zinc-blende CdS [F-43m] by PBEsol -> C44 26.08 GPa, νH 0.370, longitudinal sound speed in the polycrystalline material 4.190 km s⁻¹, polycrystalline shear wave velocity 1.903 km s⁻¹, Debye characteristic temperature from elastic data 218.9 K [observed: CdS (P63mc): Debye temperature 219 K; CdS (hexagonal, P63mc): Poisson's ratio 0.38 (polycrystal, 293 K); CdS (hexagonal, class 6mm, P63mc): transverse speed of sound 1800 m/s (piezoelectrically stiffened shear mode v4D); CdS (hexagonal, point group 6mm, P63mc): longitudinal speed of sound 4500 m/s (single crystal, extensional mode)]
Al1 Ni1 Ru1 Ti1 [P4mm] by MACE-MPA-0 (machine-learned potential) -> C44 82.90 GPa, νH 0.302, longitudinal sound speed in the polycrystalline material 6.392 km s⁻¹, polycrystalline shear wave velocity 3.405 km s⁻¹, Debye characteristic temperature from elastic data 475.4 K
Cl1 O3 Rb1 [R3m], fixed RbO₃Br cell by MACE-MPA-0 (machine-learned potential) (remark: doubtful: it relaxed to a cell whose proportions differ from the given one's by over 8%) -> C44 8.48 GPa, νH 0.310, longitudinal sound speed in the polycrystalline material 2.984 km s⁻¹, polycrystalline shear wave velocity 1.565 km s⁻¹, Debye characteristic temperature from elastic data 190.5 K
CsCl-type LiHg by PBEsol -> C44 32.52 GPa, νH 0.278, longitudinal sound speed in the polycrystalline material 2.612 km s⁻¹, polycrystalline shear wave velocity 1.448 km s⁻¹, Debye characteristic temperature from elastic data 185.7 K
ordered In₀.₇₅Ga₀.₂₅As [P4̄m2] by PBEsol -> C44 37.67 GPa, νH 0.289, Vickers hardness HV from an empirical formula 4.314 GPa, longitudinal sound speed in the polycrystalline material 4.179 km s⁻¹, polycrystalline shear wave velocity 2.274 km s⁻¹, Debye characteristic temperature from elastic data 252.3 K
N2 V1 Zr1 [R3̄m] by PET-OMAD-S (machine-learned potential) -> C44 181.8 GPa, νH 0.292, longitudinal sound speed in the polycrystalline material 7.966 km s⁻¹, polycrystalline shear wave velocity 4.321 km s⁻¹, Debye characteristic temperature from elastic data 664.6 K
B11 ZrAg by PET-OMAD-S (machine-learned potential) -> C44 72.86 GPa, νH 0.320, longitudinal sound speed in the polycrystalline material 4.464 km s⁻¹, polycrystalline shear wave velocity 2.298 km s⁻¹, Debye characteristic temperature from elastic data 285.3 K
TiRu2Ga [P4/mmm] by PET-OMat-S (machine-learned potential) -> C44 92.69 GPa, νH 0.307, longitudinal sound speed in the polycrystalline material 5.851 km s⁻¹, polycrystalline shear wave velocity 3.086 km s⁻¹, Debye characteristic temperature from elastic data 424.4 K
cubic ZrC, pressure: 6 GPa by PBE -> C44 157.7 GPa, νH 0.215, longitudinal sound speed in the polycrystalline material 8.425 km s⁻¹, polycrystalline shear wave velocity 5.076 km s⁻¹, Debye characteristic temperature from elastic data 716.1 K [observed: ZrC (Fm-3m) at ambient pressure: Poisson's ratio 0.2, longitudinal speed of sound 8.24 km/s (298 K), Debye temperature 587 K (diffraction); ZrC (rock salt, Fm-3m) at ambient pressure: C44 159.3 GPa (single crystal)]
Al2 In1 N2 Sb1 [I4̄m2] by PET-OMAD-S (machine-learned potential) -> C44 43.81 GPa, νH 0.366, longitudinal sound speed in the polycrystalline material 5.288 km s⁻¹, polycrystalline shear wave velocity 2.431 km s⁻¹, Debye characteristic temperature from elastic data 317.5 K
rhombohedral Sb [R3̄m], pressure: 2 GPa by PET-OMAD-S (machine-learned potential) -> C44 37.50 GPa, νH 0.277, longitudinal sound speed in the polycrystalline material 3.584 km s⁻¹, polycrystalline shear wave velocity 1.992 km s⁻¹, Debye characteristic temperature from elastic data 216.5 K [observed: Sb (rhombohedral, R-3m) at ambient pressure: longitudinal speed of sound 3140 m/s, or 3.14 km/s (293 K), Debye temperature 211 K; Sb (trigonal, R-3m) at ambient pressure: C44 39.6 GPa (single crystal, 298 K); Sb (α-As type, R-3m) at ambient pressure: Poisson's ratio 0.25, transverse speed of sound 1800 m/s]
Cu by LDA -> C44 97.30 GPa, νH 0.347, longitudinal sound speed in the polycrystalline material 5.271 km s⁻¹, polycrystalline shear wave velocity 2.549 km s⁻¹, Debye characteristic temperature from elastic data 383.8 K [observed: C44 75.4 GPa (at room temperature, by averaging published measurements, on single crystals), Poisson's ratio 0.33 (polycrystal, cast), longitudinal speed of sound 5 km/s (298 K), transverse speed of sound 2.27 km/s (298 K), Debye temperature 345 K (0 K, from elastic constants)]
Ir1 Pt2 Rh1 [P3m1] by PET-OMat-S (machine-learned potential) -> C44 50.61 GPa, νH 0.359, longitudinal sound speed in the polycrystalline material 4.372 km s⁻¹, polycrystalline shear wave velocity 2.050 km s⁻¹, Debye characteristic temperature from elastic data 278.8 K
Al2 Hg1 S4 [I4̄] by PET-OMAD-S (machine-learned potential) -> C44 30.74 GPa, νH 0.262, longitudinal sound speed in the polycrystalline material 4.129 km s⁻¹, polycrystalline shear wave velocity 2.345 km s⁻¹, Debye characteristic temperature from elastic data 276.5 K
K1 Li1 Se1 [P4/nmm] by PET-OMAD-S (machine-learned potential) -> C44 13.68 GPa, νH 0.242, longitudinal sound speed in the polycrystalline material 3.938 km s⁻¹, polycrystalline shear wave velocity 2.298 km s⁻¹, Debye characteristic temperature from elastic data 263.9 K
Al2 Ta1 Ti1 [P4/mmm] by PET-MAD-S 1.6 (machine-learned potential) -> C44 108.7 GPa, νH 0.334, longitudinal sound speed in the polycrystalline material 5.161 km s⁻¹, polycrystalline shear wave velocity 2.580 km s⁻¹, Debye characteristic temperature from elastic data 339.7 K